Computed values

LDA predicts that the (11-20) surface of LaYO<sub>3</sub> (P3m1, No. 156) (7.6 Å slab) has a theoretical direct band gap of 3.141 eV.

PBEsol predicts that CsY2CAs (P4mm) has a lattice parameter a of 4.753 Å and a cell parameter along the c axis of 7.437 Å.

PBE+D3(BJ) gives the (110) surface of Rb<sub>4</sub>HCl<sub>3</sub> (P4/mmm, No. 123) (16.1 Å slab) (remark: doubtful: it includes the strain energy of another functional's geometry) a surface formation energy of 0.18 J m⁻².

PBEsol gives Co at the Ir position in A15 Ti<sub>3</sub>Ir (Pm-3n, No. 223) (1 in every 8 substituted) a density of electronic states g(E) within roughly 0.4 eV on either side of the Fermi level of 1.288 states/eV per atom.

PBEsol gives CsLuS2 (P63/mmc) a lattice parameter a of 3.949 Å, a cell parameter along the c axis of 15.78 Å, a ρ<sub>calc</sub> of 5.797 g cm⁻³, a mean NN distance of 2.866 Å and a min. internuclear distance of 2.689 Å. When it is measured, a = 3.98 Å.

PBE0 gives Ge at the B position in cristobalite-like BPO<sub>4</sub> (1 in every 5 substituted) a theoretical widest band gap in the vicinity of the Fermi level of 4.275 eV, a theoretical highest occupied to lowest unoccupied eigenvalue gap of 2.361 eV, a total spin moment m<sub>s</sub> of the cell of 1 μ_B and a maximum spin magnetic moment on a single atom of 0.326 μ_B.

PBEsol gives a neutral Zn vacancy defect in Mn<sub>2</sub>ZnTe<sub>3</sub> (P-3m1, No. 164) (periodic cell with 24 atoms) a density of electronic states g(E) within roughly 0.4 eV on either side of the Fermi level of 0.585 states/eV per atom, a spin polarization around the Fermi energy of -9.51 %, a total spin moment m<sub>s</sub> of the cell of 32.2 μ_B and a maximum spin magnetic moment on a single atom of 3.783 μ_B.

PBE gives MgO an average volume per atom of 9.6 Å³/atom. Experiment gives MgO (Fm-3m) a volume of 9.31 Å³/atom (296 K, diffraction).

PBE gives a neutral Ti vacancy defect in TiAgZn<sub>3</sub>P<sub>4</sub> (P-43m, No. 215) (periodic cell with 36 atoms) a density of electronic states g(E) within roughly 0.4 eV on either side of the Fermi level of 0.532 states/eV per atom.

LDA predicts that the (11-20) surface of GaAl<sub>2</sub>PAs<sub>2</sub> (P3m1, No. 156) (5.9 Å slab) (remark: doubtful: it includes the strain energy of another functional's geometry) has a surface formation energy of 0.99 J m⁻².

r2SCAN gives a neutral K vacancy (8-fold site) in K3NbO8 (I-42m) (24-atom cell) a mean radial shift ⟨Δr⟩ of the defect's first neighbours (negative if inward) of 0.050 Å and a greatest distance moved by any host atom of 0.210 Å.

PBEsol predicts that the (10-10) surface of wurtzite InP (10.8 Å slab) has a surface formation energy of 0.61 J m⁻². Experiment gives InP (F-43m) a surface energy of 0.86 J/m² (single crystal, (110) face, indentation bend fracture).

TPSS gives the (110) surface of B3 ZnO (9.8 Å slab) an E<sub>vac</sub> − E<sub>VBM</sub> of 5.93 eV. In experiments on ZnO (P63mc), the ionisation energy is 7.92 eV.

PBE predicts that the (110) surface of L10 NiZn (11.5 Å slab) has a mean NN distance of 2.493 Å, a vertical distance between the film's topmost and bottommost nuclei of 9.795 Å and a min. internuclear distance of 2.441 Å.

HSEsol gives Cu2MnGeS4 (Pmn21) a maximum spin magnetic moment on a single atom of 4.435 μ_B. When it is measured, the ordered moment is 4.3 μB (for Mn, neutron diffraction).

PBEsol predicts that the (010) surface of Al<sub>4</sub>As<sub>3</sub>Sb (Cm, No. 8) (6.2 Å slab) has a surface formation energy of 0.77 J m⁻².

PBE predicts that W (Pm-3n) has a density of electronic states g(E) within roughly 0.2 eV on either side of the Fermi level of 0.295 states/eV per atom.

PBEsol gives a neutral Ta vacancy defect in TaMo<sub>2</sub>CrN<sub>4</sub> (P-6m2, No. 187) (periodic cell with 32 atoms) a mean radial shift ⟨Δr⟩ of the defect's first neighbours (negative if inward) of 0.042 Å and a greatest distance moved by any host atom of 0.111 Å.

LDA predicts that a neutral Co vacancy defect (next to 8 Co and 4 Ti) in TiTaCo<sub>6</sub> (P4/mmm, No. 123) (32-atom cell, chemical potentials of the pure elements) has an E<sub>form</sub> of 2.48 eV.

optB86b-vdW predicts that Ta substituting for Sc in B2 ScAg (Pm-3m) (1 in 16) (remark: doubtful: it includes the strain energy of another functional's geometry) has a ΔE<sub>sub</sub> of 2.28 eV.

r2SCAN predicts that YLuSiGeO<sub>7</sub> (P1, No. 1) has a mean interatomic distance between silicon and its 4 nearest neighbouring atoms of 1.638 Å.

rev-vdW-DF2 predicts that Br at the Te position (3-fold site) in GeBi<sub>2</sub>Te<sub>4</sub> (R-3m, No. 166) (1 in every 16 substituted) has a ΔE<sub>sub</sub> of -0.32 eV.

HSE06 predicts that rock salt CaSe has a theoretical direct band gap of 4.094 eV. When it is measured, the smallest direct gap is 4.9 eV (NaCl type, single crystal, 2 K, direct gap at X point).

HSE06@PBE predicts that a (110) film of SrS (about 8 Å thick) has a theoretical band gap E<sub>g</sub> of 3.21 eV.